First-principles data

Compound	Space group	System	Method	Result	measured
Cu2ZnSnS4	I-42m	Bi_Sn defect, 1 in 4	PBEsol	lattice constant a 5.408 Å; lattice constant c 10.81 Å; mean distance from the doped site to its 4 nearest neighbours 2.623 Å; change in volume per atom 1.367 %	-
Si2GeSn	P-4m2	under +2.4% of biaxial strain in the (001) plane	LDA	lattice constant a 4.144 Å; lattice constant c 5.626 Å	-
Zn3SeTe2	Cm	Ga_Zn defect (site 5 of 6), 8.33% Ga	PBEsol	lattice constant a 15.53 Å; lattice constant b 4.242 Å; lattice constant c 9.981 Å; mean distance from the doped site to its 4 nearest neighbours 2.677 Å; change in volume per atom 1.162 %	-
PdIn2	-	(010) film, about 7 Å thick ({100} on the underlying tetragonal axes)	PBEsol	lattice constant a 3.631 Å; lattice constant b 8.779 Å; mean distance to the nearest neighbour 2.813 Å; height between the outermost atoms 5.679 Å	-
zinc blende BP	F-43m	-	PBEsol	lattice constant a 4.521 Å; density 3.003 g/cm³; mean distance to the nearest neighbour 1.958 Å; mean distance from P to its 4 nearest neighbours 1.958 Å	a = 4.538 Å (zinc blende, single crystal, 100 K, single-crystal XRD), density 2.97 g/cm³ (cubic)
HfWO5	Pm	N_O defect (site 3 of 5), under +2% of biaxial strain in the (100) plane (on the ordered crystal's own axes), 10% N	PBE	lattice constant a 3.916 Å; lattice constant b 3.902 Å; lattice constant c 6.794 Å; mean distance from the doped site to its 2 nearest neighbours 1.921 Å; change in volume per atom 0.411 %	-
CuInS2	P6_3/mmc	-	PBEsol	lattice constant a 3.859 Å; lattice constant c 13.93 Å	-
Cu2GaBi	P-6m2	Sb_Bi defect, 1 in 8	PBEsol	lattice constant a 4.050 Å; lattice constant c 5.034 Å; mean distance from the doped site to its 6 nearest neighbours 2.614 Å; change in volume per atom -0.761 %	-